First-principles data

compound; space group; case; functional; remark; result; experiment
Ca2AsBr; P-6m2; -; GGA-PBEsol; -; volume 32.2 Å³ per atom; -
TaReS3Te; P3m1; -; r2SCAN+D3(BJ)-ATM; -; energy of formation -0.71 eV per atom; -
Ni3Cu3Sn2; Pm; -; r2SCAN meta-GGA; -; volume 13.2 Å³ per atom; -
Cd3Ta; I4/mmm; P = 8 GPa; GGA-PBE; -; volume 18.8 Å³ per atom; -
HfZr2TiSi8; Amm2; -; PBEsol+SOC; -; density of states within about 0.4 eV of the Fermi level 0.259 states/eV per atom; -
ordered Hg0.5Zn0.5Br2; -; 2D sheet; HSE06@PBE; -; calculated smallest direct gap 3.264 eV; -
BaSrZr2O6; P4/mmm; -; MS2; doubtful: it includes the strain energy of another functional's geometry; energy of formation -3.38 eV per atom; -
SiGe; R-3m; -; r2SCAN meta-GGA; -; "shear modulus (Hill average) 62.67 GPa; Young's modulus (Hill average) 150.8 GPa; elastic constant C11 176.0 GPa; elastic constant C12 43.77 GPa; elastic constant C13 34.03 GPa"; -
BaSrCaMgSi2O8; P3m1; -1.5% [0001] uniaxial strain; rigid-ion Morse (force field); -; volume 13.0 Å³ per atom; -
NaCl-type aluminum antimonide; -; -; GGA-PBEsol; -; volume 23.9 Å³ per atom; AlSb (F-43m): volume = 28.86 Å³/atom (diffraction)
Ca3NCl3; Pm-3m; -; GGA-PBEsol; -; "lattice constant a 5.321 Å; density 2.651 g/cm³; mean distance to the nearest neighbour 2.661 Å; shortest distance from Ca to its first shell of neighbours 2.661 Å; longest distance from Ca to its first shell of neighbours 2.661 Å"; -
ordered Hf0.25Zr0.75O2; Amm2; -; r2SCAN meta-GGA; -; longest distance from O to its first shell of neighbours 2.620 Å; -
alpha-magnesium; -; +1.5% (10-10) biaxial strain; DFT-LDA; -; density of states within about 0.2 eV of the Fermi level 0.423 states/eV per atom; -
α-Ga4GeO8; C2/m; -1% biaxial strain in the (010) plane; GGA-PBEsol; -; calculated smallest direct gap 2.371 eV; -
ordered Hf0.5Ti0.5Se2; P-3m1; cell parameters taken from HfTiS4; PBE+D3(BJ); -; "elastic constant C33 139.6 GPa; elastic constant C44 42.14 GPa; Poisson's ratio (Hill average) 0.244"; -
BP (boron phosphide); F-43m; cell parameters taken from BAs; GW (G0W0@PBE); -; calculated smallest direct gap 4.128 eV; BP (F-43m): smallest direct gap = 4.25 eV (film, photo- and electroreflectance)